Computed values

Crystal; Symmetry; Case; Theory; Result; experimental value
Fe1 Li1 O2; Immm, #71; -; r2SCAN+U; "maximum on-site magnetic moment 3.66 Bohr magnetons; magnetization 0.00 T; E(lowest non-FM order) − E(FM) -283.7 meV per magnetic atom"; Fe1 Li1 O2 (tetragonal, I41/amd): ordered moment 4.5 μB (for Fe, 77 K)
Co1 Li2 O4 Si1; I-42m, #121; -; r2SCAN+U; cell volume per atom 10 Å³ per atom; -
CoMnS2; Pna21; transition: Curie; r2SCAN linear response, mean field; mean-field Curie temperature from linear-response theory 556 K; -
Li2 N2 Si1; I-42d, #122; -; HSE; calculated Eg^dir 6.01 eV; -
Ca2 Ni1 O5 Sr2; C2/m, #12; -; r2SCAN+U; cell volume per atom 14 Å³ per atom; -
TaTc; Pm-3m; -; r2SCAN+rVV10; cell volume per atom 16 Å³ per atom; volume 15.96 Å³/atom (diffraction)
PbZrF8; Pc; -; r2SCAN+rVV10; net spin moment 0.0 μB per atom; -
Cl3 Co1 Tl1; Pnma, #62; -; r2SCAN+U+rVV10; "maximum on-site magnetic moment 2.64 Bohr magnetons; magnetization 0.00 T; E(lowest non-FM order) − E(FM) -79.6 meV per magnetic atom"; -
Cu1 Fe1 La2 O6; P21/c, #14; -; r2SCAN+U; E_form -2.6 eV/atom; -
O3 Ta1 Tl1; R3m, #160; -; HSE; calculated Eg^dir 2.03 eV; -
Mn1 Ni4 P1; P3m1, #156; -; r²SCAN; net spin moment 1.1 μB per atom; -
ZnAl2S4; P3m1; -; a fit to the RPA's screening (on r2SCAN's bands); range-separation parameter μ 1.26 Å⁻¹; -
C4 Cu1 Na3; R-3m, #166; -; r²SCAN; net spin moment 0.0 μB per atom; -
Os3 Sn7; Im-3m, #229; -; GGA-PBE; net spin moment 0.0 μB per atom; -
rhombohedral BiAlO3; R3c, #161; -; r2SCAN+rVV10; "shear modulus 79 GPa; Young's modulus 200 GPa"; -
CdCl2-type NiI2; -; start: HSE06; DFT (HSE06); HSE06 generalized Kohn–Sham gap underlying the G₀W₀ calculation 2.40 eV; -
As1 Cl1 Te1; P63mc, #186; -; HSE06+D3; calculated band gap 1.5 eV; -
double perovskite Ca2FeSbO6; -; -; r²SCAN; cell volume per atom 12 Å³ per atom; -
PbMnO3; R-3; -; r2SCAN+U; calculated Eg^dir 2.13 eV; -
KTlNi2Cl6; Fm-3m; -; r2SCAN+rVV10; cell volume per atom 22 Å³ per atom; -
Cu5 Ni2 O7; P-1, #2; -; r²SCAN; E_form -0.8 eV/atom; -
KNiCrF6; Imma; -; r2SCAN+U; "mass density 3.31 g/cc; energy above the lowest-energy combination of other phases 17 meV atom⁻¹"; -
B6 Ta1 Ti2 Zr1; Amm2, #38; -; r²SCAN; B0 254 GPa; -
Cr1 F6 Na1 Tl2; Fm-3m, #225; -; GGA-PBE; calculated Eg^dir 1.98 eV; -
C1 N2 O1 S2; P21/m, #11; -; r2SCAN+D4; E_form 0.0 eV/atom; -
F7 Ni1 Rb1 Zr1; Amm2, #38; -; r2SCAN+U; cell volume per atom 15 Å³ per atom; -
Ba3 Cu2 Rb2 S10 Sb2; C2/m, #12; -; r2SCAN+rVV10; net spin moment 0.0 μB per atom; -
Li3Co5O10; C2/m; -; r2SCAN+U; "mass density 4.86 g/cc; energy above the lowest-energy combination of other phases 38 meV atom⁻¹"; -
Au1 C4 Li3; C2/m, #12; -; G0W0 with the Bethe-Salpeter equation (from r2SCAN); "lowest direct excitonic transition energy from G₀W₀ and the Bethe–Salpeter equation 4.21 eV; calculated exciton binding energy Eb accounted for in the optical band gap 0.63 eV"; -
NaLiGeO3; C2/m; -; r²SCAN; E_form -2.0 eV/atom; -
Cs4 Fe1 S5; P-1, #2; -; r2SCAN+rVV10; "mass density 3.49 g/cc; E_coh 3.45 eV/atom"; -
Au1 K2 Na1 O2; Ibam, #72; -; r²SCAN; E_form -1.1 eV/atom; -